Calculated properties

Compound; Symmetry; System; Functional; Result; experiment
CdS₆Zn₅; #156; -; r²SCAN; "unit-cell parameter a 3.853 Å; c lattice constant 19.08 Å"; -
CdMg₂O₄Zn; #1; -; GGA-PBE; "unit-cell parameter a 3.371 Å; unit-cell parameter b 6.296 Å; c lattice constant 10.56 Å"; -
Ca₂Ni₆P₅; #139; As dopant on a P site (site 1 of 3), 20% As-doped; GGA-PBEsol; "unit-cell parameter a 3.850 Å; c lattice constant 24.00 Å; average of the 5 shortest interatomic distances from the doping site 2.364 Å; relative change in volume per atom 3.045 %"; -
ordered TiS₀.₅Se₁.₅; #156; -; PBE+D3(BJ); "unit-cell parameter a 3.447 Å; c lattice constant 11.60 Å"; -
Sc3YAl2N6; Cm; -; r²SCAN; "unit-cell parameter a 11.70 Å; unit-cell parameter b 3.469 Å; c lattice constant 7.884 Å; lattice angle β of the conventional cell 96.25 °"; -
SiTi₂Zn; #47; -; GGA-PBEsol; "unit-cell parameter a 2.741 Å; unit-cell parameter b 3.844 Å; c lattice constant 5.461 Å; calculated density 5.460 g cm⁻³; mean nearest-neighbor separation 2.707 Å; average bond length from Ti to its 12 closest atoms 2.730 Å"; -
C₃Nb₃Ta; #160; Ti dopant on a Nb site (site 2 of 3), ε_biaxial = +1.5%, strain plane (0001) in the ordered-cell basis, doping level 1/12; GGA-PBE; "unit-cell parameter a 3.187 Å; c lattice constant 30.36 Å; average of the 3 shortest interatomic distances from the doping site 2.149 Å; relative change in volume per atom -0.298 %"; -
ordered In₁.₅Ga₀.₅O₃; #146; P dopant on an O site (site 1 of 2), 8.33% P-doped; GGA-PBE; "unit-cell parameter a 5.532 Å; c lattice constant 15.39 Å; average of the 4 shortest interatomic distances from the doping site 2.645 Å; relative change in volume per atom 9.643 %"; -
InGaAs2; P3m1; -; GGA-PBEsol; "unit-cell parameter a 4.140 Å; c lattice constant 6.846 Å; calculated density 5.465 g cm⁻³; mean nearest-neighbor separation 2.502 Å; average bond length from In to its 4 closest atoms 2.599 Å"; -
magnesium aluminate; #74; F dopant on an O site (next to 2 Al and 2 Mg), 12.5% F-doped; GGA-PBEsol; "unit-cell parameter a 5.885 Å; unit-cell parameter b 5.644 Å; c lattice constant 8.275 Å; average of the 4 shortest interatomic distances from the doping site 2.200 Å; relative change in volume per atom 5.082 %"; -
wurtzite lithium bromide; #186; -; GGA-PBEsol; "unit-cell parameter a 4.162 Å; c lattice constant 6.644 Å; calculated density 2.894 g cm⁻³; mean nearest-neighbor separation 2.529 Å; closest atom–atom distance 2.529 Å"; LiBr (rock-salt, Fm-3m): density = 3.46 g/cm³
Mg3CdZn2O6; Cm; -; GGA-PBE; "unit-cell parameter a 12.16 Å; unit-cell parameter b 3.346 Å; c lattice constant 7.903 Å"; -
BeSe₂Zn; #122; Al dopant on a Zn site, 1 in every 8 substituted; GGA-PBE; "unit-cell parameter a 5.514 Å; c lattice constant 10.73 Å; average of the 4 shortest interatomic distances from the doping site 2.510 Å; relative change in volume per atom 0.682 %"; -
hcp strontium; #194; -; GGA-PBEsol; "unit-cell parameter a 4.181 Å; c lattice constant 6.912 Å; calculated density 2.780 g cm⁻³; mean nearest-neighbor separation 4.181 Å; average bond length from Sr to its 12 closest atoms 4.199 Å"; a = 4.28, c = 7.05 Å (β (hcp), phase stable above 486 K), density = 2.55 g/cm³ (hcp, 521 K, X-ray)
Ga3AlN4; P3m1; C substituting for N (site 1 of 4), 1 in 16; LDA; "unit-cell parameter a 3.145 Å; c lattice constant 10.27 Å; average of the 4 shortest interatomic distances from the doping site 1.944 Å; relative change in volume per atom 0.973 %"; -
hexagonal tungsten trioxide; #191; -; GGA-PBE; "unit-cell parameter a 7.433 Å; c lattice constant 3.821 Å; calculated density 6.317 g cm⁻³; mean nearest-neighbor separation 1.912 Å; closest atom–atom distance 1.911 Å"; "a = 7.298, c = 3.899 Å (powder, diffraction); WO3 (P21/c): density = 7.16 g/cm³ (specific gravity)"
Ba₂O₆SnTi; #225; -; GGA-PBE; unit-cell parameter a 8.202 Å; -
AlAs₂Ga₂InN₂; #25; Hg dopant on a Ga site (site 1 of 4), 25% Hg-doped; GGA-PBEsol; "unit-cell parameter a 3.636 Å; unit-cell parameter b 3.595 Å; c lattice constant 21.84 Å; average of the 2 shortest interatomic distances from the doping site 2.298 Å; relative change in volume per atom 3.264 %"; -
AlAsInP; #156; -; GGA-PBE; "unit-cell parameter a 4.115 Å; c lattice constant 13.56 Å; calculated density 4.136 g cm⁻³; mean nearest-neighbor separation 2.479 Å; closest atom–atom distance 2.387 Å"; -
Al₂CoRu; #123; -; r²SCAN; "unit-cell parameter a 2.917 Å; c lattice constant 5.803 Å"; -
AgAl₂CuSe₄; #82; -; GGA-PBEsol; "unit-cell parameter a 5.716 Å; c lattice constant 11.10 Å"; -
ordered AlP₀.₅As₀.₅; #115; Se dopant on an As site, 1 in every 8 substituted; LDA; "unit-cell parameter a 3.898 Å; c lattice constant 5.563 Å; average of the 4 shortest interatomic distances from the doping site 2.516 Å; relative change in volume per atom -0.329 %"; -
rock-salt KCl; Fm-3m; S substituting for Cl, 1 in 16; GGA-PBEsol; "unit-cell parameter a 6.234 Å; average of the 6 shortest interatomic distances from the doping site 3.158 Å; relative change in volume per atom 0.514 %"; -
ordered Sn₀.₁Ge₀.₂Si₀.₇; #8; -; GGA-PBE; "unit-cell parameter a 6.905 Å; unit-cell parameter b 3.987 Å; c lattice constant 16.46 Å"; -